r2SCAN run on orthorhombic strontium palladium silicide SrPdSi2 in Cmcm, orthorhombic finished: imaginary part of the interband dielectric function at 3 eV = 9.4, imaginary part of the interband dielectric function at 5 eV = 6.4
r2SCAN+U run on orthorhombic cerium gadolinium tantalum oxide CeGd2TaO7 in Cmcm, orthorhombic finished: a-axis hole mass m_h,a = 16 m_0
r2SCAN+U run on orthorhombic strontium cobalt oxide SrCo2O4 in Pmmn, orthorhombic finished: energy above the ground-state hull = 0.0 meV atom⁻¹, density ρ = 5.57 g cm⁻³
r2SCAN run on tetragonal Y3Pd12Al intermetallic in P4/mmm, tetragonal finished: R at λ = 450 nm = 56 %, R at λ = 550 nm = 52 %, R at λ = 633 nm = 49 %, R at λ = 650 nm = 48 %
r2SCAN run on monoclinic iron tin antimonide Fe2SnSb2 in C2/c, monoclinic finished: principal EFG component V_zz at the Fe site = -4.24 ×10²¹ V/m², η_Q(Fe) = 0.26, principal EFG component V_zz at the Sn site = 27.0 ×10²¹ V/m², η_Q(Sn) = 0.12, principal EFG component V_zz at the Sb site = 22.7 ×10²¹ V/m², η_Q(Sb) = 0.22
r2SCAN run on tetragonal Y2Rh5B2Sb in P4/mbm, tetragonal finished: principal EFG component V_zz at the Y site = -5.94 ×10²¹ V/m², η_Q(Y) = 0.58, principal EFG component V_zz at the B site = -0.49 ×10²¹ V/m², η_Q(B) = 0.36, B NQCC (absolute value) = 0.481 MHz, highest B NQR frequency = 0.245 MHz
r2SCAN run on tetragonal YPt2Ga2 intermetallic in P4/nmm, tetragonal finished: width of the energy range where the principal components of Re ε differ in sign = 0.00 eV, mean interband ε″ (800–2500 nm) = 47
r2SCAN+rVV10 run on monoclinic sodium indium tin fluoride NaInSn2F8 in P2/m, monoclinic finished: m_h* (⊥ ab plane) = 3.5 m_0, effective mass of holes in the b direction = 5.5 m_0, a-axis hole mass m_h,a = 14 m_0
r2SCAN run on monoclinic Ca2LaPd2 intermetallic in P2_1/m, monoclinic finished: average QTAIM charge of Ca = 1.27 e, average QTAIM charge of La = 1.21 e, average QTAIM charge of Pd = -1.88 e
r2SCAN+rVV10 run on monoclinic C6H14Cl2CuN6O4 in P2_1/c, monoclinic finished: Cu local moment = 0.61 μB, Cl local moment = 0.08 μB
r2SCAN run on monoclinic NiPd3Zn intermetallic in C2/m, monoclinic finished: Ni local moment = 1.03 μB
r2SCAN run on NaTa(AsO4)2 in C2/m finished: energy above the ground-state hull = 36 meV atom⁻¹, crystal binding energy relative to isolated atoms = 5.07 eV per atom, density ρ = 4.77 g cm⁻³, formation energy E_f calculated with spin–orbit coupling (SOC) = -1.942 eV per atom
r2SCAN+U run on rhombohedral barium manganese molybdenum oxide BaMnMo2O8 in R-3, rhombohedral finished: ab-plane hole mass = 8.3 m_0
r2SCAN run on hexagonal Y3Ru4Al12 intermetallic in P6_3/mmc, hexagonal finished: bulk modulus = 130 GPa
r2SCAN run on tetragonal Ni8Ir intermetallic in I4/mmm, tetragonal finished: electronic density of states N(E_F) with SO coupling = 1.07 per eV per atom, E_coh with spin-orbit coupling = 4.76 eV per atom
HSE06 run on triclinic thallium lead chromium chloride Tl2PbCrCl6 in P-1, triclinic finished: calculated electronic band gap = 2.76 eV
r2SCAN run on YbMo2Al4 in I4/mmm finished: average QTAIM charge of Yb = 1.32 e, average QTAIM charge of Mo = -0.88 e, average QTAIM charge of Al = 0.11 e
r2SCAN+U run on cubic potassium zinc nickel fluoride K2ZnNiF6 in Fm-3m, cubic finished: nearest-neighbour Ni–F distance = 2.01 Å, nearest-neighbour Zn–F distance = 2.02 Å, nearest-neighbour K–F distance = 2.85 Å
r2SCAN run on Li2ZnSn2 in I41/amd finished: calculated E_g (with SOC) = 0.00 eV
r2SCAN run on tetragonal Li4AgGaAl2 intermetallic in P-4m2, tetragonal finished: principal EFG component V_zz at the Ag site = -2.39 ×10²¹ V/m², η_Q(Ag) = 0.00, principal EFG component V_zz at the Ga site = 1.30 ×10²¹ V/m², η_Q(Ga) = 0.00, Ga NQCC (absolute value) = 5.37 MHz, highest Ga NQR frequency = 2.69 MHz
HSE06 run on triclinic SrH4P2O6 in P-1, triclinic finished: calculated E_g^dir = 8.50 eV, calculated E_g (with SOC) = 8.43 eV
r2SCAN run on orthorhombic CaNi5 intermetallic in Imma, orthorhombic finished: lightness (L*) = 82, a* value = -1, CIELAB b* = 6, chroma in the CIE L*a*b* colour space = 6
r2SCAN+rVV10 run on monoclinic Ac4B4Br5 in C2/m, monoclinic finished: average QTAIM charge of Ac = 1.85 e, average QTAIM charge of B = -0.84 e, average QTAIM charge of Br = -0.80 e
HSE06 run on tetragonal Sr2Cu3O4Br2 in I4/mmm, tetragonal finished: magnitude of the largest Cu magnetic moment within atomic spheres = 0.72 μB
r2SCAN+rVV10 run on monoclinic C8H12Cl2O4 in P2_1/c, monoclinic finished: energy above the ground-state hull = 205 meV atom⁻¹, crystal binding energy relative to isolated atoms = 4.43 eV per atom, density ρ = 1.59 g cm⁻³
r2SCAN run on tetragonal Ti4RhIn3 intermetallic in P4/mmm, tetragonal finished: g(E_F) = 0.81 per eV per atom
r2SCAN run on rhombohedral SrCa2Zn9 intermetallic in R-3m, rhombohedral finished: elastic stiffness constant C11 = 98.2 GPa, elastic stiffness constant C12 = 39.7 GPa, elastic stiffness constant C13 = 33.2 GPa, elastic stiffness constant C33 = 124 GPa, elastic stiffness constant C44 = 40.6 GPa, elastic stiffness constant C14 = 0.5 GPa
r2SCAN run on triclinic Li2Mo4O13 (lithium tetramolybdate) in P-1, triclinic finished: V/N = 13.2 A^3/atom; vs experimental value: Li2Mo4O13 (P21): volume = 13.11 Å³/atom (153 K, diffraction)
r2SCAN+rVV10 run on Mg4Te3S in Pmn21 finished: elastic stiffness constant C11 = 63.8 GPa, elastic stiffness constant C12 = 36.2 GPa, elastic stiffness constant C13 = 30.2 GPa, elastic stiffness constant C22 = 63.4 GPa, elastic stiffness constant C23 = 30.1 GPa, elastic stiffness constant C33 = 68.8 GPa
r2SCAN run on tetragonal Hf3TaZn2 intermetallic in P4/mmm, tetragonal finished: unscreened free-carrier plasma energy ħω_p = 4.14 eV, lowest bare plasma energy over all polarisations = 1.71 eV, first (lowest) plasmon energy = 16.85 eV, solar absorptance α_s (opaque) = 44 %, luminous transmittance of a 10 nm thick film = 23 %, width of the energy range where the principal components of Re ε differ in sign = 0.00 eV
HSE06 run on triclinic C19H15N2P in P-1, triclinic finished: calculated electronic band gap = 3.70 eV
r2SCAN run on orthorhombic calcium tantalum niobium oxide CaTaNb2O8 in Cmmm, orthorhombic finished: average QTAIM charge of Ca = 1.61 e, average QTAIM charge of Ta = 3.06 e, average QTAIM charge of Nb = 2.71 e, average QTAIM charge of O = -1.26 e